With GGA-PBEsol, we obtain for WSi4C5 (space group P3m1, No. 156) a formation energy of -0.03 eV atom⁻¹.
With GLLB-SC, we obtain for Al2SSe2 (space group Cc) (-0.5% uniaxial strain along [001]) a harmonic mean of the directional hole effective masses of 0.935 m_e.
With MACE-MPA-0 (machine-learned potential), we obtain for HfVO4 (space group I41md, No. 109) (+1.5% uniaxial strain along [100]) an average volume per atom of 11.7 Å³ per atom.
Calculations on PtHgF6 (space group R-3, No. 148) with GGA-PBEsol yield a total (electronic + ionic) dielectric constant of 6.9.
Calculations on HgPb2Sn3Te5Se (space group Cm, No. 8) with GGA-PBEsol yield a N(E) within ~0.4 eV of EF of 0.297 states/eV per atom.
Calculations on C5H9NO6S (space group P-1, No. 2) (-1.5% uniaxial strain along [001]) with DFT-LDA (remark: doubtful) yield a harmonic mean of the directional hole effective masses of 6.882 m_e.
With GGA-PBEsol, we obtain for SmTi2AlN (space group P4/mmm, No. 123) (at 1.5 GPa) a N(E) within ~0.2 eV of EF of 1.834 states/eV per atom, a degree of spin polarisation around EF of 58.52 % and a maximum site-projected spin moment of 5.262 μB.
With MACE-MPA-0 (machine-learned potential), we obtain for PbGe2Si3N8 (space group Pm) a polycrystalline shear modulus in the Voigt-Reuss-Hill approximation of 52.19 GPa, a Young's modulus E in the Hill approximation of 138.7 GPa, a polycrystalline Poisson's ratio ν (Hill average) of 0.329, a polycrystalline longitudinal sound velocity of 6.254 km/s, a transverse acoustic velocity vT in polycrystalline form of 3.157 km/s and a ΘD (elastic) of 454.9 K.
Calculations on tetragonal dimolybdenum boride (+1.5% biaxial strain in the (100) plane) with GGA-PBEsol yield an average volume per atom of 12.2 Å³ per atom. Measurements on unstrained Mo2B (I4/mcm) find a volume of 12.15 Å³/atom (diffraction).
Calculations on HfMnAu6 (space group C2/m, No. 12) (+1.2% uniaxial strain along [010]) with GGA-PBEsol yield an average volume per atom of 17.0 Å³ per atom.
With PBEsol+DMFT, we obtain for Ti4CrS4 (space group I4/m) (on the lattice of V4CrS4) a largest long-lived d-shell local moment in the paramagnetic state of 0.131 μB, a largest instantaneous d-shell magnetic moment of 1.688 μB and a quasi-particle mass in units of the bare band mass of 1.159.
With r²SCAN, we obtain for Ba6MgAg (space group I4/mmm) an elastic stiffness constant C33 of 18.91 GPa, an elastic stiffness constant C44 of 7.40 GPa, a polycrystalline Poisson's ratio ν (Hill average) of 0.238, a polycrystalline longitudinal sound velocity of 2.348 km/s, a transverse acoustic velocity vT in polycrystalline form of 1.376 km/s and a ΘD (elastic) of 121.9 K.
With GGA-PBEsol, we obtain for Ge3Si4 (space group R-3m) a formation energy of 0.30 eV atom⁻¹.
With r²SCAN, we obtain for NaLi2CrO4 (space group I-42m, No. 121) (at 7.5 GPa) a N(E) within ~0.2 eV of EF of 0.315 states/eV per atom, a degree of spin polarisation around EF of 100 % and a maximum site-projected spin moment of 1.000 μB.
Calculations on BaRu2Ge2 (space group Fddd, No. 70) with PET-OMAD-S (machine-learned potential) yield an average volume per atom of 21.0 Å³ per atom.
Calculations on Na2FeC5N6H4O3 (space group Pnnm, No. 58) (-2% biaxial strain in the (001) plane) with GGA-PBEsol yield a lowest optical phonon frequency at Γ (imaginary shown as negative) of -33.98 cm^-1, an average high-frequency dielectric constant of 2.587 and a n∞ (orientational average) of 1.608. Experimentally, unstrained Na2FeC5N6H4O3 (orthorhombic, Pnnm) has a refractive index of 1.605 (at 589 nm, greatest principal value).
With BEEF-vdW, we obtain for Rb2NaCoH6 (space group P-3m1, No. 164) a computed smallest direct gap of 1.897 eV.
Calculations on ZnSc2SnN4 (space group Pm, No. 6) with GW (G₀W₀@PBE) yield a computed band gap Eg of 1.61 eV.
Calculations on NbCo2Sn (space group Fm-3m) with RPA@PBEsol (remark: doubtful: it includes the strain energy of another functional's geometry) yield a formation energy of -0.17 eV atom⁻¹.
With r²SCAN, we obtain for V6Ru7 (space group R-3m, No. 166) (-0.75% uniaxial strain along [0001]) a N(E) within ~0.4 eV of EF of 1.074 states/eV per atom, a ΔE vs. the undeformed cell of 0.808 meV atom⁻¹ and a stress along the uniaxial loading direction (positive for tension) of -2.056 GPa.
Calculations on FeAu9Cu2 (space group P4/mmm, No. 123) with EAM (force field) yield a lowest optical phonon frequency at Γ (imaginary shown as negative) of 46.60 cm^-1.
With r²SCAN, we obtain for WPd4 (space group R-3m, No. 166) an average volume per atom of 15.0 Å³ per atom.
Calculations on AgBi3S5 (space group C2/m) with HSE yield a computed smallest direct gap of 1.169 eV. When AgBi3S5 (C2/m) is measured, the band gap is 0.6 eV (polycrystal, 295 K, diffuse reflectance absorption edge).
With GGA-PBEsol, we obtain for BaSrTi2O6 (space group R3m) an average volume per atom of 12.2 Å³ per atom.